CaCu2Sn2 [No. 63] by DFT-LDA (remark: doubtful: it includes the strain energy of another functional's geometry) => formation energy -0.32 eV per atom
AuGaSTe [No. 160] by r2SCAN+D3(BJ) => density of states within about 0.2 eV of the Fermi level 0.196 states/eV per atom, mean Fermi velocity 3.504 10⁵ m/s
B13C2 [No. 166] by DFT (PBEsol) => bulk modulus 229 GPa [measured: bulk modulus = 239 GPa (trigonal boron carbide, ordered, single crystal, 293 K, single-crystal XRD in diamond anvil cell)]
C2BiO3 [No. 12] by DFT-LDA => computed band gap 2.00 eV
CdMgSTe [No. 119], pressurized to 2 GPa by DFT (r2SCAN) (remark: doubtful: the average over energy may be far from the value at the Fermi level itself, and can even change the other way) => density of states within about 0.2 eV of the Fermi level 0.053 states/eV per atom
RbIn3I4 [Cmmm] by DFT (r2SCAN) => bulk modulus 15 GPa
ZrO2 [Pca21] by DFT-LDA => volume 10.9 Å³ per atom [measured: volume = 11.28 Å³/atom (diffraction)]
Mg4Sn3S7 [Imm2] by r2SCAN+D3(BJ)-ATM => volume 20.7 Å³ per atom
HfNb3Co8Cu4 [No. 221] by SevenNet-l3i5 (machine-learned potential) => formation energy -0.14 eV per atom
Mg4Zn3O7 [No. 160] by MACE-MPA-0+D3(BJ) (machine-learned potential) (remark: without LO-TO splitting) => highest zone-center phonon frequency 593 cm⁻¹
BaPb2Hf3O9 [No. 65] by hybrid DFT (HSE06) => computed band gap 4.46 eV
C22H18O2 [No. 2], pressurized to 0.5 GPa by r2SCAN+D3(BJ) => volume 8.6 Å³ per atom [measured: C22H18O2 (P-1) at ambient pressure: volume = 9.35 Å³/atom (100 K, diffraction)]
P [No. 166] by MN12-SX => computed band gap 3.12 eV [measured: P (bulk phosphorene (black phosphorus)): band gap = 0.3 eV (298 K, bulk)]
Ga7AlTeSe7 [P3m1], +1% uniaxial strain along [1-100] by HSE06+D3 => computed band gap 1.47 eV
PtCu6In [No. 187] by TPSS => density of states within about 0.2 eV of the Fermi level 0.341 states/eV per atom
perovskite RbCaH3, +1.6% (001) biaxial strain by AK13 (remark: doubtful) => hole mass (harmonic mean over directions) 2.414 m_e